Simulation summary

MnCoNi6 in R-3m | PBEsol | volume: 10.7 Å³ per atom
RbAu3AsI in P3m1 | PET-OMat-S (machine-learned potential) | volume: 35.3 Å³ per atom
CaCu5-type LaCu5 in P6/mmm | PBEsol | volume: 15.2 Å³ per atom
CaMnSO2 in P4/mmm, pressure: 6 GPa | LDA | volume: 12.2 Å³ per atom
TaNbRu5Pt in Pmm2 | MACE-MPA-0 (machine-learned potential) | volume: 15.2 Å³ per atom
In3AsSb2 in Imm2, +0.75% [100] uniaxial strain | PBE | volume: 34.2 Å³ per atom
Ni2AgIn3 in Cmmm | PET-OMat-S (machine-learned potential) | volume: 19.3 Å³ per atom
bct Sn in I4/mmm | r2SCAN+rVV10 | volume: 26.4 Å³ per atom [measured: volume 29.51 Å³/atom (diffraction)]
Sc in Im-3m | MACE-MPA-0 (machine-learned potential) | volume: 24.5 Å³ per atom [measured: Sc (P63/mmc): volume 24.81 Å³/atom (diffraction)]
Ge2Ga2Se5 in P-3m1 | rev-vdW-DF2 | volume: 22.2 Å³ per atom
SnSi5C6 in P3m1, biaxially strained by -1.5% in the (10-10) plane | GFN1-xTB (tight binding) | volume: 11.3 Å³ per atom
MgZnNI in R3m, pressure: 16 GPa | r2SCAN+SOC | volume: 14.6 Å³ per atom